compound & space group & system & expt. & functional & remark & result \\
\hline
potassium diiodoaurate & C2/m, no. 12 & - & - & DFT (r2SCAN) & - & ε(0) 3.7 \\
Rh-Cu compound RhCu & P4mm, no. 99 & constrained to the PtCu lattice & - & BLYP & - & computed bandgap energy 0.00 eV \\
Al3GaSbAs3 & R3m, no. 160 & - & - & TPSS & - & electron band mass 0.31 mₑ \\
Sn2Ca4Te3Se3 & C2/m, no. 12 & - & - & PET-OMat-S (machine-learned potential) & - & ΔHf -1.30 eV/atom \\
potassium ruthenium oxide (KRuO3) & P2_1/m, no. 11 & - & - & MACE-MPA-0 (machine-learned potential) & without LO-TO splitting & top zone-centre optical mode 766 cm-1 \\
SnGe2 & P-3m1 & -0.5% biaxial strain in the (0001) plane & - & DFT (r2SCAN) & - & strain perpendicular to the (0001) plane 0.198 % \\
GeSb2S4 & R-3m, no. 166 & -3% isotropic strain within the (0001) plane & - & r²SCAN+rVV10 & - & mean atomic volume 22.2 Å³ per atom \\
cadmium tungsten sulfide (CdWS4) & I4_1/a, no. 88 & - & - & vdW-DF2 & doubtful: it relaxed to a cell whose proportions differ from the given one's by over 8% & lowest optical phonon frequency at Γ (imaginary shown as negative) 25.70 cm-1 \\
ilmenite-type magnesium metastannate & R-3, no. 148 & - & - & DFT (PBEsol) & - & mean atomic volume 11.3 Å³ per atom \\
NaBeP & P4/nmm & - & - & PET-OMat-S+D3(BJ) (machine-learned potential) & - & mean atomic volume 14.9 Å³ per atom \\
ε-iron & - & - & Fe (Im-3m): volume = 11.77 Å³/atom (300 K, diffraction) & DFT (PBEsol) & - & mean atomic volume 9.8 Å³ per atom \\
zirconium scandium carbide (Zr4Sc2C3) & C2/m, no. 12 & - & - & DFT (r2SCAN) & - & mean atomic volume 17.4 Å³ per atom \\
Cd2SnSiBi4 & I-42m & - & - & DFT (r2SCAN) & - & ΔHf 0.16 eV/atom \\
Ta-Pt compound Ta3Pt4 & I4/mmm, no. 139 & - & - & DFT (PBEsol) & - & average DOS within approximately ±0.2 eV of the Fermi level 0.482 states/eV per atom; Voigt–Reuss–Hill shear modulus 85.06 GPa; modulus of elasticity (Hill average) 230.4 GPa; elastic stiffness c11 317.6 GPa; elastic stiffness c12 278.4 GPa; elastic stiffness c13 190.0 GPa \\
Hg6Se2Te3S & C2, no. 5 & - & - & SevenNet-l3i5 (machine-learned potential) & doubtful: it relaxed to a cell whose proportions differ from the given one's by over 8% & mean atomic volume 32.3 Å³ per atom \\
Hg2Mg2Se3Te & R3m, no. 160 & - & - & revTPSS & doubtful: it includes the strain energy of another functional's geometry & ΔHf -0.63 eV/atom \\
Pt2Te2SeS & Pm, no. 6 & - & - & DFT (r2SCAN) & - & ΔHf -0.40 eV/atom \\
Ti2AlN & P63/mmc & -2% uniaxial strain along [1-100] & - & MACE-MPA-0 (machine-learned potential) & - & lowest optical phonon frequency at Γ (imaginary shown as negative) 101.9 cm-1 \\
PoCl & C2/m, no. 12 & (001) in-plane biaxial strain of +2.25%, no out-of-plane cell relaxation & - & HSE06+D3(BJ) & - & lowest optical phonon frequency at Γ (imaginary shown as negative) 32.65 cm-1 \\
C54 titanium digermanide & Fddd, no. 70 & +0.5% isotropic strain within the (001) plane & - & DFT (PBEsol) & - & lowest optical phonon frequency at Γ (imaginary shown as negative) 91.62 cm-1 \\
Lu3ScZn2In2 & I4mm & - & - & DFT (r2SCAN) & - & mean atomic volume 22.0 Å³ per atom \\
Ni2LaSbAs & Cmcm, no. 63 & - & - & rev-vdW-DF2 & - & average DOS within approximately ±0.2 eV of the Fermi level 0.412 states/eV per atom \\
LiInP & P-3m1 & - & - & PBEsol+SOC & - & computed bandgap energy 0.40 eV \\
lutetium gallium aluminum phosphide (LuGa3Al2P6) & P3m1, no. 156 & - & - & DFT (PBEsol) & without LO-TO splitting & top zone-centre optical mode 450 cm-1 \\
MnAsSe4 & P-1, no. 2 & - & - & r²SCAN+rVV10 & - & mean atomic volume 22.2 Å³ per atom \\
lanthanum iridium hydride (LaIrH6) & R-3m, no. 166 & - & - & vdW-DF3-opt1 & - & electron band mass 0.57 mₑ \\
ordered Ge0.2Si0.8 & C2/m, no. 12 & - & - & DFT-LDA & - & mean atomic volume 20.3 Å³ per atom \\
AgLaPbSeTe2 & Cmcm, no. 63 & - & - & r²SCAN+SOC & - & mean atomic volume 30.4 Å³ per atom \\
Cu3VS3Se & R3m & - & - & DFT (PBEsol) & - & incompressibility 48 GPa \\
Au-Al compound Au2Al & P-62m, no. 189 & - & Au2Al (phase not stated): band gap = 0 eV (metallic, no gap) & hybrid DFT (HSE06) & - & computed bandgap energy 0.00 eV \\
SrPb5Te6 & C2/m & +3% biaxial strain in the (010) plane & - & DFT (r2SCAN) & - & elastic strain energy 14.43 meV per atom; average in-plane normal stress (+ tensile, − compressive) 2.075 GPa \\
AgAlSe2 & P42/m & - & AgAlSe2 (chalcopyrite, I-42d): density = 5.07 g/cm³ (X-ray) & DFT (r2SCAN) & - & crystallographic density Dx 4.062 g/cm³; mean NN distance 2.436 angstrom; unit cell dimension a 6.256 angstrom; unit cell dimension c 6.116 angstrom; shortest Ag nearest-neighbor distance 2.503 angstrom \\